Calculations on tin gallium sulfide (Sn4Ga2S) (C2/m) with PBEsol yield a volume of 23.2 Å³ per atom.
With PBEsol, we obtain for V4C2InSn (P-6m2) a shear modulus (Hill average) of 101.7 GPa, a Young's modulus (Hill average) of 254.6 GPa, an elastic constant C11 of 299.2 GPa, an elastic constant C12 of 94.19 GPa, an elastic constant C13 of 114.2 GPa and an elastic constant C33 of 290.2 GPa.
With HSE06, we obtain for cubic perovskite CaSnO3 (Pm-3m) a computed band gap of 3.58 eV. Experimentally, CaSnO3 (Pnma) has a band gap of 4.6 eV (powder, diffuse reflectance).
Calculations on Li2CdSiTe4 (I-42m) with PBEsol+D3(BJ) (remark: without LO-TO splitting) yield a highest zone-center phonon frequency of 396 cm⁻¹.